Simulation summary

ZrCl3 [P6_3/mcm]
functional: rev-vdW-DF2
magnetization M: 0.00 Bohr magnetons per atom

orthorhombic LaScO3 [Pnma]
functional: LDA
length of lattice vector a: 5.710 Å
b lattice parameter: 7.962 Å
unit cell dimension c: 5.595 Å
measured: a = 5.791, b = 8.095, c = 5.68 Å (diffraction, on the paper's own axes)

Ag2PdO2 [Immm]
functional: B3LYP
length of lattice vector a: 3.083 Å
b lattice parameter: 4.467 Å
unit cell dimension c: 10.944 Å
measured: a = 3.008 Å (X-ray powder diffraction, on the paper's own axes)

tetragonal BaMoO4
functional: LDA
remark: of the electrons alone, at long wavelengths
refractive index n: 1.95
Δn: 0.000815